{"compound": "BiWSbO₆", "space_group": "C2, No. 5", "method": "G0W0@r²SCAN", "bandgap calculated with G0W0 [eV]": 2.89}
{"compound": "Nb₂NiGe₂", "space_group": "C2/m, No. 12", "method": "DFT-r2SCAN", "total magnetic moment per atom [μ_B/atom]": 0.0}
{"compound": "Ir₃Zn₈", "space_group": "C2/m, No. 12", "method": "DFT-r2SCAN", "V/N [Å³ per atom]": 14}
{"compound": "ordered MgSn₀.₅Ge₀.₅P₂", "space_group": "I4̄, No. 82", "system": "Cr_Ge center", "method": "the study of a defect (r²SCAN, against HSE06's band edges)", "defect formation energy (DFE) with E_F at the center of the band gap, under defect-favoring growth conditions [eV]": 1.58, "mid-gap defect formation energy minimised over sites and allowed chemical potentials [eV]": 1.58}
{"compound": "BaPd₃Hg₂", "space_group": "Pmmm, No. 47", "system": "treated as non-magnetic", "method": "DFT-r2SCAN", "crystal density [g/cm³]": 10.76, "cohesive energy [eV/atom]": 3.07, "electronic DOS g(E_F) [per eV per atom]": 0.307}
{"compound": "Ag₁₂InAl₁₁Se₁₂S₁₂", "space_group": "P1, No. 1", "method": "r²SCANh", "V/N [Å³ per atom]": 23}
{"compound": "Sn₂Te₃", "space_group": "R3̄m, No. 166", "method": "r²SCANh", "crystal density [g/cm³]": 6.32, "signed distance to the hull of all other phases (positive above) [meV/atom]": 1}
{"compound": "La₄PtCu₃", "space_group": "Pmm2, No. 25", "method": "DFT-r2SCAN", "bulk modulus B [GPa]": 58}
{"compound": "CaMg2Bi2", "space_group": "P-3m1", "method": "r²SCAN+rVV10", "V/N [Å³ per atom]": 30, "observed": "volume 29.76 Å³/atom (diffraction)"}
{"compound": "Ca₂BiScO₆", "space_group": "P2₁/c, No. 14", "method": "DFT-r2SCAN", "V/N [Å³ per atom]": 13}
{"compound": "TiP", "space_group": "P63/mmc", "system": "(10-10) surface", "method": "r²SCAN+rVV10", "work function φ [eV]": 4.5}
{"compound": "Ag₂HgSnTe₃S", "space_group": "Cm, No. 8", "method": "HSE06+D3", "V/N [Å³ per atom]": 30}
{"compound": "Ta₄Ni₃", "space_group": "P6/mmm, No. 191", "system": "(101̄2) facet, treated as non-magnetic", "method": "DFT-PBEsol", "work function φ [eV]": 4.3}
{"compound": "Ba₂O(SO₄)", "space_group": "C2/m, No. 12", "method": "DFT-r2SCAN", "G [GPa]": 14, "Young's modulus of elasticity [GPa]": 37}
{"compound": "Ga₄TiO₈", "space_group": "C2/m, No. 12", "system": "pH: 1", "method": "a Pourbaix diagram (r²SCAN, with tabulated energies of ions and oxides)", "ΔG_pbx (pH 1, 1.23 V) [eV/atom]": 0.11, "proportion of atoms other than O and H forming aqueous or gaseous species at 1.23 V and pH 1 [%]": 100, "Pilling–Bedworth ratio for the O-containing solids formed at pH 1 and 1.23 V": 0.0}
{"compound": "Pu₆ZrO₁₂", "space_group": "R3̄, No. 148", "method": "DFT-r2SCAN", "ΔH_f [eV/atom]": -3.6}
{"compound": "KNbO3", "space_group": "Pm-3m", "method": "DFT-r2SCAN", "ΔH_f [eV/atom]": -2.8, "observed": "KNbO3 (orthorhombic perovskite, Amm2): formation enthalpy -1336 kJ/mol (powder, 298 K, oxide melt solution calorimetry with thermochemical cycle)"}
{"compound": "calcium selenogallate", "space_group": "Cccm, No. 66", "method": "DFT-HSE06", "calculated band gap E_g [eV]": 2.7}
{"compound": "Sr₂Ag₂Sn₃", "space_group": "Cmcm, No. 63", "method": "r²SCAN+rVV10", "crystal density [g/cm³]": 6.53, "signed distance to the hull of all other phases (positive above) [meV/atom]": 6, "cohesive energy [eV/atom]": 3.47, "electronic DOS g(E_F) [per eV per atom]": 0.36}
{"compound": "calcite-type scandium borate", "method": "DFT-r2SCAN", "V/N [Å³ per atom]": 10, "observed": "volume 9.93 Å³/atom (diffraction)"}
{"compound": "Ti₉GeO₂₀", "space_group": "C2/m, No. 12", "method": "DFT-r2SCAN", "crystal density [g/cm³]": 4.42, "signed distance to the hull of all other phases (positive above) [meV/atom]": 20, "cohesive energy [eV/atom]": 6.58}
{"compound": "Ag₅BiO₄", "space_group": "P2₁/c, No. 14", "method": "DFT-HSE06", "calculated lowest direct bandgap [eV]": 2.69, "calculated energy gap including spin-orbit interaction [eV]": 2.53, "crystal density [g/cm³]": 7.91, "signed distance to the hull of all other phases (positive above) [meV/atom]": 5}
{"compound": "Li₃LaPt₂", "space_group": "C2/m, No. 12", "method": "DFT-r2SCAN", "ΔH_f [eV/atom]": -0.7}
{"compound": "CoHPO₃·H₂O", "space_group": "Pca2₁, No. 29", "method": "r²SCAN+rVV10", "V/N [Å³ per atom]": 10, "observed": "volume 10.02 Å³/atom (diffraction)"}